## ZrTa in Cmmm
PBEsol results
formation energy: 0.15 eV/atom

## WMoTe4 in Cm, sheet, 1 layer
PBE+D3(BJ) results
formation energy: -0.03 eV/atom

## ordered Ta₀.₅Nb₀.₅As₀.₂₅P₀.₇₅ in Cm
PET-OMat-S (machine-learned potential) results
formation energy: -0.86 eV/atom

## ordered AlSb₀.₄P₀.₂As₀.₄ in Cm
PET-MAD-S 1.6 (machine-learned potential) results
formation energy: -0.45 eV/atom

## Sr2TiSnO6 in I4/m
MACE-MPA-0+D3(BJ) (machine-learned potential) results
formation energy: -2.95 eV/atom

## Cu5AuSn2 in Amm2
r2SCAN results
formation energy: 0.03 eV/atom

## Ti2SiGe in C2/m
PBE results
formation energy: -0.49 eV/atom

## HInO₂ in Pmn2₁
SevenNet-0+D3(BJ) (machine-learned potential) results
formation energy: -1.52 eV/atom

## La₃Pb₇ in Cmmm
PBE results
remark: doubtful: it includes the strain energy of another functional's geometry
formation energy: -0.48 eV/atom

## magnesium metagermanate (MgGeO₃) in R32
MS2 results
remark: doubtful: it includes the strain energy of another functional's geometry
formation energy: -2.16 eV/atom
expt.: MgGeO3 (phase not stated): formation enthalpy -1208.3 kJ/mol (298 K)

## Mg₂ZnO₃ in C2/m
PBEsol+D3 results
remark: doubtful: it includes the strain energy of another functional's geometry
formation energy: -2.37 eV/atom

## MoSeTe in P-3m1
MACE-MPA-0+D3(BJ) (machine-learned potential) results
formation energy: -0.46 eV/atom

## AgSe₃ in Im-3m
MACE-MPA-0 (machine-learned potential) results
formation energy: 0.03 eV/atom

## In₄N₃Br₂Cl in Cm
PBEsol results
formation energy: -0.12 eV/atom

## Al₃Ga₃As₄Sb₂ in Cm
PBE results
formation energy: -0.31 eV/atom

## GaAlO₃ in R3m
MACE-MPA-0 (machine-learned potential) results
formation energy: -2.55 eV/atom

## iron trigallide (FeGa₃) in P4₂/mnm
vdW-DF-cx results
remark: doubtful: it includes the strain energy of another functional's geometry
formation energy: -0.27 eV/atom
expt.: formation enthalpy -99.2 kJ/mol (powder, 298 K, direct synthesis calorimetry)

## In₂BAs₃ in P3m1
PBEsol results
remark: doubtful: it includes the strain energy of another functional's geometry
formation energy: 0.19 eV/atom

## ReSTe in P6₃mc
PBE+D3(BJ) results
formation energy: -0.10 eV/atom

## ScCd₃ in P6₃/mmc
PBE results
formation energy: -0.23 eV/atom

## ordered Hf₀.₁₂₅Zr₀.₈₇₅N in C2/m
LDA results
remark: doubtful: it includes the strain energy of another functional's geometry
formation energy: -2.40 eV/atom

## ZrGeSi₄N₈ in F-43m
PBEsol results
formation energy: -0.98 eV/atom

## BiSbTe3 in R3m, sheet, 1 layer
LDA results
remark: doubtful: it includes the strain energy of another functional's geometry
formation energy: -0.10 eV/atom

## ordered InSe₀.₇₅S₀.₂₅ in Cm, two-dimensional (2D) nanosheet, 1 ML
MACE-MPA-0+D3(BJ) (machine-learned potential) results
formation energy: -0.46 eV/atom

## 2H beta-gallium(II) selenide
PBE+D3(BJ) results
formation energy: -0.56 eV/atom
expt.: GaSe (phase not stated): formation enthalpy -146.4 kJ/mol (298 K)

## InGaAlAs3 in Imm2
PBEsol+D3 results
remark: doubtful: it includes the strain energy of another functional's geometry
formation energy: -0.30 eV/atom

## ordered SnS₁.₅Se₀.₅ in Cm, two-dimensional (2D) nanosheet, 1 ML
rev-vdW-DF2 results
formation energy: -0.39 eV/atom

## VNbO4 in Pmma
LDA results
remark: doubtful: it includes the strain energy of another functional's geometry
formation energy: -2.69 eV/atom

## Sn2SiGeS4Se4 in C2
MACE-MPA-0 (machine-learned potential) results
formation energy: -0.37 eV/atom

## SrMgO₄ in P2₁/c
LDA results
remark: doubtful: it includes the strain energy of another functional's geometry
formation energy: -2.08 eV/atom

## ordered Hf₀.₅Zr₀.₁₂₅Ti₀.₃₇₅S₂ in P-3m1
PBE+D3(BJ) results
formation energy: -1.57 eV/atom

## Hf2ZrCN2 in I4/mmm
PBE results
formation energy: -1.52 eV/atom